DFT results

rhombohedral AuIrTe2 (space group R-3m, no. 166) by TPSSh -> calculated VBM–CBM gap 0.67 eV
rutile MgF2 (space group P42/mnm, no. 136) by hybrid DFT (HSE06) -> calculated VBM–CBM gap 9.38 eV [expt.: band gap 12.2 eV]
monoclinic SrH2PbO2BrCl (space group Cm, no. 8) by hybrid DFT (HSE06) -> calculated VBM–CBM gap 4.42 eV
cubic Ba3SrO4 (space group Pm-3m, no. 221) by DSH -> calculated VBM–CBM gap 4.89 eV
half-Heusler ScAuSn, at 3 GPa by DFT (PBEsol) -> calculated VBM–CBM gap 0.15 eV
monoclinic AlB3N4 (space group Cm, no. 8), -0.8% uniaxial strain along [100] by RS-DDH -> calculated VBM–CBM gap 4.23 eV
orthorhombic Mg3SSe2 (space group Immm, no. 71), at 5 GPa by DFT (r2SCAN) -> calculated VBM–CBM gap 2.77 eV
Mg2Cd2Hg2TeS5 (space group C2) by HISS -> calculated VBM–CBM gap 2.03 eV
trigonal Pb2CGe (space group P3m1, no. 156) by hybrid DFT (HSE06) -> calculated VBM–CBM gap 0.00 eV
tetragonal YHf2NbO8 (space group I-4, no. 82) by optB86b-vdW -> calculated VBM–CBM gap 3.44 eV
AlB2-type WB2 (space group P6/mmm, no. 191) by HISS -> calculated VBM–CBM gap 0.00 eV [expt.: WB2 (P63/mmc): band gap 0 eV (metallic, no gap)]
trigonal GeBi4Te7 (space group P-3m1, no. 164), -3% biaxial strain in the (0001) plane by M06 -> calculated VBM–CBM gap 1.62 eV [expt.: unstrained GeBi4Te7 (P-3m1): band gap 0.21 eV (powder, temperature dependence of resistivity in the intrinsic region)]